According to GGA-PBEsol, CuAu-ordered GaAlN2 [P-4m2] has a cell parameter a of 3.142 angstrom, a unit-cell parameter c of 4.423 angstrom, a D_calc of 4.744 g/cm^3, a mean nearest-neighbour (NN) spacing of 1.908 angstrom, a d_min(Ga–first shell) of 1.948 angstrom and a longest Ga bond length in the first coordination shell of 1.948 angstrom.
According to HSE, wolframite-type NiMoO4 [P2/c] (-1% biaxial strain in the (010) plane) (remark: not the ground state) has a cell parameter a of 4.558 angstrom, a b-axis length of 5.744 angstrom, a unit-cell parameter c of 4.801 angstrom, a D_calc of 5.777 g/cm^3, a mean nearest-neighbour (NN) spacing of 1.841 angstrom and a d_min(Ni–first shell) of 2.020 angstrom.
According to GGA-PBEsol, Ag2AlAsS4 [P1] has a cell parameter a of 5.024 angstrom, a b-axis length of 5.965 angstrom, a unit-cell parameter c of 6.431 angstrom, a D_calc of 4.427 g/cm^3, a mean nearest-neighbour (NN) spacing of 2.324 angstrom and an average distance from Ag to its 4 nearest neighbors of 2.523 angstrom.
At the r²SCAN level, rock-salt BaS [Fm-3m, cubic] shows a cell parameter a of 6.422 angstrom, a D_calc of 4.247 g/cm^3, a mean nearest-neighbour (NN) spacing of 3.211 angstrom and an average distance from S to its 6 nearest neighbors of 3.211 angstrom. Experimentally, it has a = 6.37 Å (face-centered cubic) and a density of 4.25 g/cm³ (cubic, 298 K).
At the GGA-PBEsol level, orthorhombic MnTe [Cmc21, orthorhombic] (-2.4% (100) biaxial strain) shows a cell parameter a of 4.505 angstrom, a b-axis length of 7.195 angstrom, a unit-cell parameter c of 7.012 angstrom, a D_calc of 5.334 g/cm^3, a mean nearest-neighbour (NN) spacing of 2.639 angstrom and a d_min(Te–first shell) of 2.639 angstrom. Experimentally, unstrained MnTe (hexagonal, P63/mmc) has a density of 6 g/cm³ (298 K).
According to r²SCAN, cubic ordered Cd0.75Zn0.25Se [P-43m, cubic] (P = 10 GPa) has a cell parameter a of 5.750 angstrom, a D_calc of 6.277 g/cm^3, a mean nearest-neighbour (NN) spacing of 2.426 angstrom and an average Cd-site bond length (4 nearest neighbors) of 2.536 angstrom.
At the r²SCAN level, SrCoSi [P4/nmm] shows a cell parameter a of 3.890 angstrom, a unit-cell parameter c of 9.091 angstrom, a D_calc of 4.217 g/cm^3 and a mean nearest-neighbour (NN) spacing of 2.556 angstrom.
At the HSE level, rhombohedral Cs3TlF4 [R3m, rhombohedral] (+1% (0001) biaxial strain) shows a cell parameter a of 8.630 angstrom, a unit-cell parameter c of 10.29 angstrom, a D_calc of 5.097 g/cm^3, a mean nearest-neighbour (NN) spacing of 2.724 angstrom, a d_min(Tl–first shell) of 2.430 angstrom and a longest Tl bond length in the first coordination shell of 2.430 angstrom.
According to GGA-PBEsol, MgCdGe2As4 [I-4] has a cell parameter a of 5.951 angstrom, a unit-cell parameter c of 11.19 angstrom, a D_calc of 4.877 g/cm^3, a mean nearest-neighbour (NN) spacing of 2.485 angstrom and an average distance from As to its 4 nearest neighbors of 2.529 angstrom.
According to r²SCAN, Co2PtPdSi2 [P4mm] has a cell parameter a of 3.558 angstrom, a unit-cell parameter c of 5.942 angstrom, a D_calc of 10.50 g/cm^3, a mean nearest-neighbour (NN) spacing of 2.294 angstrom, a d_min(Pd–first shell) of 2.367 angstrom and a longest Pd bond length in the first coordination shell of 2.970 angstrom.
At the r²SCAN level, orthorhombic Al3N2P [Imm2, orthorhombic] (+1.6% (001) biaxial strain) shows a cell parameter a of 3.376 angstrom, a b-axis length of 10.24 angstrom, a unit-cell parameter c of 4.595 angstrom, a D_calc of 2.925 g/cm^3, a mean nearest-neighbour (NN) spacing of 1.977 angstrom and a d_min(Al–first shell) of 1.908 angstrom.
At the r²SCAN level, trigonal Al2BAs3 [P3m1, trigonal] shows a cell parameter a of 3.813 angstrom, a unit-cell parameter c of 9.480 angstrom, a D_calc of 4.027 g/cm^3, a mean nearest-neighbour (NN) spacing of 2.270 angstrom, a d_min(Al–first shell) of 2.388 angstrom and a longest Al bond length in the first coordination shell of 2.461 angstrom.
According to r²SCAN, orthorhombic Sc2HfN [Immm, orthorhombic] has a cell parameter a of 3.303 angstrom, a b-axis length of 4.379 angstrom, a unit-cell parameter c of 10.02 angstrom, a D_calc of 6.469 g/cm^3, a mean nearest-neighbour (NN) spacing of 2.217 angstrom and a d_min(N–first shell) of 2.189 angstrom.
At the r²SCAN level, LiAlS2 [I-42d] shows a cell parameter a of 5.569 angstrom, a unit-cell parameter c of 10.21 angstrom, a D_calc of 2.056 g/cm^3, a mean nearest-neighbour (NN) spacing of 2.305 angstrom and an average distance from Al to its 4 nearest neighbors of 2.260 angstrom.
According to r²SCAN, cubic HfRuIrAl [F-43m, cubic] has a cell parameter a of 6.242 angstrom, a D_calc of 13.62 g/cm^3, a mean nearest-neighbour (NN) spacing of 2.703 angstrom, a d_min(Al–first shell) of 2.703 angstrom and a longest Al bond length in the first coordination shell of 2.703 angstrom.
According to r²SCAN, tetragonal ScNb2Al [P4/mmm, tetragonal] has a cell parameter a of 4.011 angstrom, a unit-cell parameter c of 4.576 angstrom, a D_calc of 5.813 g/cm^3 and a mean nearest-neighbour (NN) spacing of 2.836 angstrom.
At the r2SCAN+D3(BJ) level, trigonal Sn2GeS2Se4 [P3m1, trigonal] shows a cell parameter a of 3.696 angstrom, a unit-cell parameter c of 18.28 angstrom, a D_calc of 5.298 g/cm^3 and a mean nearest-neighbour (NN) spacing of 2.607 angstrom.
At the r²SCAN level, tetragonal Pt3Pd [I4/mmm, tetragonal] shows a cell parameter a of 3.938 angstrom, a unit-cell parameter c of 7.819 angstrom, a D_calc of 18.94 g/cm^3 and a mean nearest-neighbour (NN) spacing of 2.775 angstrom.
At the r²SCAN level, orthorhombic LaTaO4 shows a cell parameter a of 3.952 angstrom, a b-axis length of 14.71 angstrom, a unit-cell parameter c of 5.648 angstrom, a D_calc of 7.763 g/cm^3, a mean nearest-neighbour (NN) spacing of 2.021 angstrom and an average distance from Ta to its 6 nearest neighbors of 1.987 angstrom. Experimentally, LaTaO4 (Cmc21) has a = 3.946, b = 14.706, c = 5.664 Å (diffraction, on the paper's own axes).
At the r²SCAN level, SrNiH6 [R-3m] shows a cell parameter a of 4.694 angstrom, a unit-cell parameter c of 11.78 angstrom, a D_calc of 3.376 g/cm^3 and a mean nearest-neighbour (NN) spacing of 1.624 angstrom.
According to r²SCAN, orthorhombic HfSnO4 [Cmmm, orthorhombic] has a cell parameter a of 6.769 angstrom, a b-axis length of 6.819 angstrom, a unit-cell parameter c of 3.198 angstrom, a D_calc of 8.128 g/cm^3, a mean nearest-neighbour (NN) spacing of 2.071 angstrom and a d_min(O–first shell) of 2.066 angstrom.
According to HSE, trigonal Ba3O2S [P-3m1, trigonal] has a cell parameter a of 4.093 angstrom, a unit-cell parameter c of 10.14 angstrom, a D_calc of 5.375 g/cm^3 and a mean nearest-neighbour (NN) spacing of 2.864 angstrom.
At the r²SCAN level, LuCo2Ge2 [I4/mmm] shows a cell parameter a of 3.877 angstrom, a unit-cell parameter c of 9.994 angstrom, a D_calc of 9.687 g/cm^3, a mean nearest-neighbour (NN) spacing of 2.444 angstrom, a d_min(Ge–first shell) of 2.301 angstrom and a longest Ge bond length in the first coordination shell of 2.517 angstrom.
According to r²SCAN, trigonal SnGe6C [P3m1, trigonal] has a cell parameter a of 3.904 angstrom, a unit-cell parameter c of 13.03 angstrom, a D_calc of 5.470 g/cm^3, a mean nearest-neighbour (NN) spacing of 2.325 angstrom, a d_min(C–first shell) of 2.025 angstrom and a longest C bond length in the first coordination shell of 2.025 angstrom.
According to r²SCAN, rhombohedral ScTiN2 [R-3m, rhombohedral] has a cell parameter a of 3.069 angstrom, a unit-cell parameter c of 15.15 angstrom, a D_calc of 4.872 g/cm^3 and a mean nearest-neighbour (NN) spacing of 2.156 angstrom.
At the r²SCAN level, Si3C2Ge [I-4m2] shows a cell parameter a of 3.285 angstrom, a unit-cell parameter c of 14.68 angstrom, a D_calc of 3.793 g/cm^3, a mean nearest-neighbour (NN) spacing of 1.999 angstrom, a d_min(Ge–first shell) of 2.297 angstrom and a longest Ge bond length in the first coordination shell of 2.297 angstrom.
At the r²SCAN level, tetragonal MgTaN2 [I41/amd, tetragonal] shows a cell parameter a of 4.288 angstrom, a unit-cell parameter c of 8.843 angstrom, a D_calc of 9.531 g/cm^3 and a mean nearest-neighbour (NN) spacing of 2.144 angstrom.
According to r²SCAN, tetragonal La3LuAg4O4 [I4mm, tetragonal] has a cell parameter a of 5.621 angstrom, a unit-cell parameter c of 15.43 angstrom, a D_calc of 7.405 g/cm^3 and a mean nearest-neighbour (NN) spacing of 2.475 angstrom.
At the r²SCAN level, hexagonal CsCaAt3 [P63/mmc, hexagonal] shows a cell parameter a of 8.716 angstrom, a unit-cell parameter c of 7.704 angstrom, a D_calc of 5.260 g/cm^3 and a mean nearest-neighbour (NN) spacing of 3.446 angstrom.
At the r²SCAN level, tetragonal ordered In0.5Ga0.5N [I-42d, tetragonal] (-0.5% (001) biaxial strain) shows a cell parameter a of 4.753 angstrom, a unit-cell parameter c of 9.439 angstrom, a D_calc of 6.620 g/cm^3, a mean nearest-neighbour (NN) spacing of 2.009 angstrom, a d_min(Ga–first shell) of 1.959 angstrom and a longest Ga bond length in the first coordination shell of 1.959 angstrom.
According to GGA-PBEsol, Mg2In3 [R-3m] has a cell parameter a of 3.363 angstrom, a unit-cell parameter c of 35.88 angstrom, a D_calc of 5.573 g/cm^3 and a mean nearest-neighbour (NN) spacing of 3.064 angstrom.
According to r²SCAN, α-B (-1.5% uniaxial strain parallel to [11-20]) has a cell parameter a of 4.894 angstrom, a unit-cell parameter c of 12.53 angstrom, a D_calc of 2.510 g/cm^3, a mean nearest-neighbour (NN) spacing of 1.715 angstrom, a d_min(B–first shell) of 1.665 angstrom and a longest B bond length in the first coordination shell of 2.015 angstrom. As measured, unstrained B (black) has a density of 2.34 g/cm³. As measured, unstrained B (α-rhombohedral, R-3m) has a = 4.908, c = 12.567 Å.